First-principles data

LuRu2Ga2B (P4/mmm); SevenNet-l3i5 (machine-learned potential); mean atomic volume 15.5 A^3/atom
KTlPb2Br6 (R3); HSE06; mean atomic volume 39.2 A^3/atom
Zr2W3N5 (P-6m2); r2SCAN; mean atomic volume 11.0 A^3/atom
Au3Sn6BiSb2 (C2/m), +0.75% uniaxial strain along [001]; PET-OMat-S (machine-learned potential); mean atomic volume 26.9 A^3/atom
Ba3Sc2ZrO9 (P-3m1), ε_biax = +1.5% in the (11-20) plane; HSEsol+SOC; mean atomic volume 14.5 A^3/atom
YTlSe2 (R-3m); SevenNet-l3i5 (machine-learned potential); mean atomic volume 29.7 A^3/atom
rhombohedral aluminum carbide (R-3m), -1.5% [1-100] uniaxial strain; CHGNet 0.3.0 (machine-learned potential); mean atomic volume 11.6 A^3/atom; vs experiment: unstrained Al4C3 (R-3m): volume = 11.42 Å³/atom (diffraction)
Cd4ZnS4Te (Imm2); LDA; mean atomic volume 24.8 A^3/atom
CuAgCdSnS2Te2 (C2); LDA+U; mean atomic volume 25.6 A^3/atom
Ca6Se3O2 (C2/m), ε_biax = +1% in the (001) plane; LDA; mean atomic volume 21.8 A^3/atom
GaSbSSe2 (P3m1); r2SCAN+rVV10; mean atomic volume 23.5 A^3/atom
Sn2SiGeSe6 (P2_1); r2SCAN+rVV10; mean atomic volume 27.3 A^3/atom
Sr2Ca2Cd2As2SbP (Cm); HSE06; mean atomic volume 27.8 A^3/atom
AgNCO (P2_1/m), ε_biax = +2% in the (001) plane; r2SCAN+D3(BJ); mean atomic volume 14.5 A^3/atom; vs experiment: unstrained AgNCO (P21/m): volume = 14.89 Å³/atom (diffraction)
TaW2Mo (Immm), P = 16 GPa; PET-OMAD-S (machine-learned potential); mean atomic volume 15.1 A^3/atom
B2 CoGa (Pm-3m); HSE12; mean atomic volume 11.3 A^3/atom; vs experiment: volume = 11.92 Å³/atom (diffraction)
InScB2As4 (I-42m); BEEF-vdW; mean atomic volume 20.1 A^3/atom
4H-Ge (P63/mmc); PBEsol; mean atomic volume 22.8 A^3/atom; vs experiment: Ge (Fd-3m): volume = 22.64 Å³/atom (298 K, diffraction)
CdSiN2 (I-42d), P = 4 GPa; HSE06; mean atomic volume 11.5 A^3/atom
In4NAs2Sb (P3m1); r2SCAN+SOC; mean atomic volume 26.5 A^3/atom
Be2HgZnTe4 (P3m1); SevenNet-0 (machine-learned potential); mean atomic volume 27.5 A^3/atom
KHS (I4mm); PBE0; mean atomic volume 26.0 A^3/atom
stannite Cu2CdSiTe4 (I-42m); SCAN+rVV10; mean atomic volume 27.3 A^3/atom
ZrRhPdAu (Pmmm); SOGGA; mean atomic volume 15.8 A^3/atom
ZrRuPdSi2 (I-4m2); r2SCAN-L; mean atomic volume 15.6 A^3/atom
NbNi3Si4 (R3); r2SCAN; mean atomic volume 12.6 A^3/atom
Ga2Al5P4As3 (R3m); r2SCAN; mean atomic volume 21.5 A^3/atom
HfCu5Al (P4/mmm); LDA; mean atomic volume 13.7 A^3/atom
Y3AgZn2 (P-3m1); LDA; mean atomic volume 21.5 A^3/atom
BaSr (Pm-3m); HISS; mean atomic volume 63.0 A^3/atom
Tl2GeClBr3 (Immm); PBEsol; mean atomic volume 31.8 A^3/atom
Sb3Al2P3As2 (Imm2); LDA; mean atomic volume 25.2 A^3/atom